Within DFT-PBEsol, Pt2MnZr (space group Pmmm) (+1% biaxial strain in the (001) plane, other dimensions held) (remark: not the ground state) is found to have an avg. NN distance r_NN of 2.801 Å, a shortest center-to-vertex distance in the Zr coordination polyhedron of 2.801 Å and a largest Zr–ligand distance in the first coordination shell of 2.834 Å.
C2H7ClN4O5 (space group P21/c) was studied in HSE06+D3(BJ), where its calculated minimum direct energy gap equals 6.769 eV.
Within DFT-r2SCAN, In2CaGe (space group Fm-3m) (on the lattice of Li2CaGe) is found to have an avg. NN distance r_NN of 2.853 Å and an average distance from the In site to its 8 nearest neighbors of 2.853 Å.
LiPtZr3Hf3 (space group R3) was studied in PET-OMat-S (machine-learned potential), where its softest optical mode frequency at q = 0 (negative if unstable) equals 48.01 cm^-1.
Ba2SrI6 (space group P-62m) (+1.6% uniaxial strain along [11-20], other dimensions held) was studied in DFT-r2SCAN, where its strain energy equals 1.059 meV atom⁻¹ and its uniaxial stress σ (positive in tension) equals 0.571 GPa.
Within DFT-PBEsol, ScTlS2 (space group R-3m) is found to have a Debye characteristic temperature from elastic data of 280.2 K.
As measured, CO2 (Pa-3) at ambient pressure has a volume of 14.82 Å³/atom (150 K, diffraction). Within CHGNet 0.3.0+D3(BJ) (machine-learned potential), carbon dioxide (CO2) (space group P42/mnm) (at 4 GPa) (remark: doubtful: it relaxed to a cell whose proportions differ from the given one's by over 8%) is found to have a V/N of 11 A^3/atom.
Within PBEsol+DMFT, Sn3VSSe7 (space group P3m1) is found to have a highest long-lived on-site d-electron moment in the paramagnetic (PM) phase of 1.272 μB, an instantaneous d-shell moment (maximum over sites) of 2.079 μB and an effective mass enhancement of 2.029.
PdZrSi3 (space group P2/m) was studied in DFT-PBEsol, where its bulk modulus K equals 146 GPa.
GaInSe2Te (space group Cm) was studied in rev-vdW-DF2, where its formation energy from the elements equals -0.4 eV per atom.
Within PET-OMAD-S (machine-learned potential), Re7V2 (space group P-3m1) (-2.4% biaxial strain in the (0001) plane) is found to have a V/N of 14 A^3/atom.
Within PET-OMat-S+D3(BJ) (machine-learned potential), MgSn2As2 (space group Cmc21) (+2% uniaxial strain along [100]) is found to have a V/N of 24 A^3/atom.